Simulation summary

Formula	Symmetry	Case	lab value	Functional	Remark	Result
MoTe2	-	sheet, -1% biaxial strain in its plane	-	r2SCAN	-	frequency of the lowest Γ-point optical mode (negative values denote imaginary frequencies) 118.0 cm^-1
tungstia	P4/nmm	uniaxial [110] strain of +1%	-	PBE	without LO-TO splitting	highest optical phonon frequency at Γ 1002 cm^-1
SnHfS4	Pc	at the lattice parameters of HfTiS4	-	PBEsol	-	mean distance to the closest neighbouring atom 2.467 Å; ⟨d⟩ from the Sn site to its 7 NNs 2.655 Å
perovskite potassium metatantalate	-	biaxially strained by -2% in the (001) plane	unstrained KTaO3 (cubic perovskite, Pm-3m): density = 7.022 g/cm³ (calculated from crystal structure)	PBEsol	-	density ρ 7.269 g cm⁻³; mean distance to the closest neighbouring atom 2.125 Å; shortest center-to-vertex distance in the K coordination polyhedron 2.762 Å; first-shell K bond distance (max.) 2.800 Å; out-of-plane strain normal to (001) 0.727 %
MnLiGe2O6	C222	-	-	PBE+U	-	volume 15.2 Å3/atom
GeSi2O6	C2	-1.5% uniaxial strain along [001]	-	r2SCAN	-	theoretical band gap 5.27 eV
Te8O	C2	-	-	TASK	-	theoretical smallest direct gap 1.005 eV
aluminium monoselenide	-	two-dimensional (2D) nanosheet	-	r2SCAN	-	electron affinity χ 3.39 eV
SnMg3O4	Cmmm	-	-	PBE+D3(BJ)	-	heat of formation -2.22 eV atom⁻¹
FeCoN2	P-4m2	-	-	PBEsol	without LO-TO splitting	highest optical phonon frequency at Γ 683 cm^-1
MoN	P63mc	at 8 GPa	-	PBEsol	-	near-Fermi-level density of states (DOS, window half-width ≈ 0.2 eV) 0.662 states/eV per atom; ⟨vF⟩ 3.964 10⁵ m/s
stannite copper manganese tin sulfide	-	-	-	PBE	-	volume 20.7 Å3/atom
ordered AlSe0.5S0.5	P3m1	pressurized to 4.5 GPa	-	PBE+D3(BJ)	-	theoretical band gap 0.93 eV
hexagonal close-packed elemental ruthenium	-	biaxially strained by -2.4% in the (11-20) plane	-	MACE-MPA-0 (machine-learned potential)	without LO-TO splitting	highest optical phonon frequency at Γ 257 cm^-1
BiGaCuI	P6_3mc	-	-	PET-OMAD-S (machine-learned potential)	without LO-TO splitting	highest optical phonon frequency at Γ 221 cm^-1
silicon(IV) oxide	P6_322	-	SiO2 (P3221): volume = 12.57 Å³/atom (diffraction)	rigid-ion Morse (force field)	doubtful	volume 17.0 Å3/atom